Computed values

Crystal, Symmetry, System, experiment, Theory, Remark, Result
Pt2PdSn, Pmmm, with the lattice vectors of Pt2PdAl, -, GGA-PBEsol, -, λ 0.119; electron MFP at 300 K 16.66 nm
CsKO2Cl, Cm, -, -, HSE06 hybrid DFT, -, Debye temperature Θ_D from the average sound velocity 141.7 K
Sr2AgO2I, R-3m, -, -, DSH, -, calculated electronic band gap 4.64 eV
Y2FeZnC, P4/mmm, -, -, r2SCAN meta-GGA, -, lowest optical-branch frequency at the BZ center (negative for an imaginary mode) 62.00 1/cm
ScVO4, P2/c, -, "ScVO4 (I41/amd): optical gap 3.49 eV (77 K, lowest band of the luminescence excitation spectrum)", HSE06 hybrid DFT, -, calculated electronic band gap 3.38 eV
Ta2NbAsN2, Amm2, -, -, HSE12s, -, Debye temperature Θ_D from the average sound velocity 558.6 K
YScIn2N4, I-4m2, -, -, WC, doubtful, orientationally averaged effective hole mass (harmonic average) 0.828 m0
SrCu2Ga, R-3m, -, -, MACE-MPA-0 (machine-learned potential), -, ΔE_f -0.26 eV atom⁻¹
Cu2CdGeSe3Te, Cm, "+1% [010] uniaxial strain, lateral dimensions fixed", -, MACE-MPA-0 (machine-learned potential), -, lowest optical-branch frequency at the BZ center (negative for an imaginary mode) 46.14 1/cm
Pt2Si2SO5, Cm, -, -, r²SCAN+rVV10, doubtful, orientationally averaged effective hole mass (harmonic average) 0.708 m0
Ga4SnSb2Se, I-42m, -, -, r2SCAN meta-GGA, doubtful: the gap is so narrow that the bands may be inverted, orientationally averaged effective hole mass (harmonic average) 0.054 m0
TaMoCN, R3m, -, -, HSE06 hybrid DFT, -, lowest optical-branch frequency at the BZ center (negative for an imaginary mode) 151.4 1/cm
Ca4Al3GaAs4O4, P1, -, -, GGA-PBEsol, -, compression modulus 66 GPa
ZrIn2Ga, I4/mmm, under 0.5 GPa pressure, -, DFT-LDA, -, atomic volume 19.5 Å³/atom
SiGe4C, P3m1, -, -, r2SCAN meta-GGA, -, electronic DOS in a window of about ±0.2 eV centered on the Fermi energy 0.071 states/eV per atom
TiTe2, Fd-3m, -, -, WC, -, electronic DOS in a window of about ±0.4 eV centered on the Fermi energy 0.540 states/eV per atom
YMnPb, P63/mmc, on the lattice of ScMnPb, -, PBEsol+SOC, -, electronic DOS in a window of about ±0.2 eV centered on the Fermi energy 0.908 states/eV per atom; max. atomic spin moment m_s 3.196 μB; maximum absolute m_orb over all atomic sites 0.049 μB
Cd3ZnSe4, P-4m2, -, -, MS1, -, ΔE_f -0.62 eV atom⁻¹
CaMg2N2, P-3m1, under uniaxial strain of -2.25% in the [0001] direction, -, r2SCAN meta-GGA, -, atomic volume 12.9 Å³/atom
GeSi5C6, C222, -, -, r2SCAN meta-GGA, -, atomic volume 10.6 Å³/atom
CaBeF4, I41/a, +5.4% [110]/[001] shear strain, "unstrained CaBeF4 (I41/amd): refractive index 1.393 (at 589 nm, greatest principal value)", GGA-PBEsol, -, lowest optical-branch frequency at the BZ center (negative for an imaginary mode) 136.7 1/cm; average electronic part of the relative permittivity 2.255; mean long-wavelength refractive index 1.502
Ag3Ge, Pm-3m, -, -, PET-OMAD-S (machine-learned potential), -, ΔE_f 0.07 eV atom⁻¹
CaCu4In, F-43m, "+1.5% [001] uniaxial strain, lateral dimensions fixed", -, r²SCAN+D3(BJ), -, electronic DOS in a window of about ±0.2 eV centered on the Fermi energy 0.445 states/eV per atom
CaMgVI6, P312, "under biaxial strain of +2% in the (0001) plane, other dimensions fixed", -, r²SCAN+D3(BJ), without LO-TO splitting, highest optical phonon frequency at Γ 218 1/cm